westerveldite (iron monoarsenide)
functional: DFT (PBEsol)
volume: 12.9 Å3/atom
experiment: volume = 13.81 Å³/atom (diffraction)